First-principles data

Sr3CuFe2O6 [P4/mmm, #123] (ε_[100] = +2.25%, uniaxial) was studied in DFT (PBE), where its theoretical energy gap equals 0.00 eV.
Within DFT (PBE), TaNbCN [P4/mmm] (+4.5% uniaxial strain along [001], other dimensions held) is found to have a theoretical energy gap of 0.00 eV.
MgZnSi2O6 [R3, #146] was studied in BLYP, where its theoretical energy gap equals 4.16 eV.
Within B3LYP, CsKPtF6 [F-43m, #216] (ε_[111] = +2%, uniaxial) is found to have a theoretical energy gap of 5.11 eV.
Within PBEsol+D3, ZnSnO2 [P4mm, #99] is found to have a theoretical energy gap of 1.45 eV.
HfZr2Nb2N5 [R3m, #160] (at the lattice parameters of HfTi2Nb2N5) was studied in LAK, where its theoretical energy gap equals 0.00 eV.
cubic scandium(III) nitride was studied in hybrid DFT (HSE06), where its theoretical energy gap equals 0.91 eV. When it is measured, the band gap is 0.9 eV.
Li2TaPO6 [P4/m, #83] was studied in DFT (r2SCAN), where its theoretical energy gap equals 2.32 eV.
t-barium tin tetrafluoride was studied in hybrid DFT (HSE06), where its theoretical energy gap equals 4.56 eV.
RbGaCuN2 [P-4m2, #115] (ε_[001] = +2%, uniaxial) was studied in DFT-LDA, where its theoretical energy gap equals 0.00 eV.
Within GW (G0W0@PBE), ordered Ti0.5Zr0.5O2 [I-4m2, #119] (at the lattice parameters of HfZrO4) is found to have a theoretical energy gap of 3.50 eV. Measurements on unstrained Ti0.5Zr0.5O2 (alloy, Pbcn) find a band gap of 3.65 eV (diffuse reflectance at room temperature).
Within DFT (r2SCAN), Cr2HfZrN4 [P2/m, #10] is found to have a theoretical energy gap of 0.00 eV.
Ba3ZrTi2O9 [Amm2, #38] was studied in hybrid DFT (HSE06), where its theoretical energy gap equals 4.10 eV.
Within GLLB-SC, KAg2PS4 [I-42m, #121] ((100) biaxial strain, ε = +1%) is found to have a theoretical energy gap of 2.47 eV. Experimentally, unstrained KAg2PS4 (I-42m) has an optical gap of 2.92 eV (at an unstated temperature, from a Tauc plot).
zinc-blende CdTe [F-43m] (-0.75% biaxial strain in the (001) plane) was studied in HSE06@PBE, where its theoretical energy gap equals 1.35 eV. Experimentally, unstrained CdTe (sphalerite, F-43m) has a band gap of 1.5 eV (at Γ).
Within optB88-vdW, ordered W0.25Mo0.75S2 [Imm2, #44] (-1.5% equibiaxial strain in (010), other strain components zero) is found to have a theoretical energy gap of 0.98 eV.
Within DFT (r2SCAN), La2MnAlS6 [P4/mmm, #123] is found to have a theoretical energy gap of 0.00 eV.
Within DFT (PBEsol), La5Pb3Cl [P63/mcm] is found to have a theoretical energy gap of 0.00 eV.
Within DFT (r2SCAN), RbAgF3 [Pm-3m, #221] (ε_[111] = -0.5%, uniaxial) is found to have a theoretical energy gap of 0.00 eV.
NiAs-type molybdenum mononitride [P63/mmc, #194] ((0001) biaxial strain, ε = +1.5%) was studied in WC, where its theoretical energy gap equals 0.00 eV. Measurements on unstrained MoN (phase not stated) find a band gap of 0 eV (a metal, no gap).
Within PBE+SOC, cinnabar-type mercury(II) selenide [P3121, #152] is found to have a theoretical energy gap of 0.49 eV. In the lab, HgSe (F-43m) shows a band gap of 0.0 eV (zero-gap material).
Within hybrid DFT (HSE06), chalcopyrite CuInSe2 [I-42d] (at 0.5 GPa) is found to have a theoretical energy gap of 0.64 eV. As measured, CuInSe2 (chalcopyrite, I-42d) at ambient pressure has a band gap of 1.02 eV.
ordered Zr0.5Hf0.5O2 [R-3m, #166] was studied in SCAN, where its theoretical energy gap equals 4.08 eV.
valentinite (antimony sesquioxide) ((010) biaxial strain, ε = +1%) was studied in HSEsol, where its theoretical energy gap equals 2.96 eV. As measured, Sb2O3 (Pccn) has an optical gap of 3.32 eV (taking the transition as direct, at an unstated temperature, by diffuse reflectance, on a powder).
Within HSE03, LaLuIn2O6 [R32, #155] is found to have a theoretical energy gap of 3.98 eV.
Within HSE06@PBE, cadmium(II) selenide [F-43m, #216] (at the lattice parameters of CdS) is found to have a theoretical energy gap of 1.71 eV. When unstrained CdSe (sphalerite, F-43m) is measured, the band gap is 1.7 eV (300 K, direct).
Within DFT-LDA, Au4NBr [P-43m, #215] is found to have a theoretical energy gap of 1.02 eV.
An ultrathin sheet of stannous selenide (in-plane εxx = εyy = +2%) was studied in HSE06@PBE, where its theoretical energy gap equals 1.54 eV.
oldhamite (calcium monosulfide) was studied in DFT (PBE), where its theoretical energy gap equals 2.38 eV. Experimentally, it has a band gap of 4.52 eV (cubic, single crystal, indirect, optical absorption).
AgGaSeS [I212121] (-1% biaxial strain in the (001) plane) was studied in PBE0@PBE, where its theoretical energy gap equals 2.52 eV. Experimentally, AgGaSeS (alloy, I-42d) has a band gap of 2.33 eV (nanostructure, UV-vis absorption edge extrapolation).
Ga2S2Te [I41md, #109] was studied in HSE06@PBE, where its theoretical energy gap equals 2.89 eV.
SnBi2Te4 [I-4m2, #119] (ε_[001] = -1%, uniaxial) was studied in HSEsol, where its theoretical energy gap equals 0.00 eV.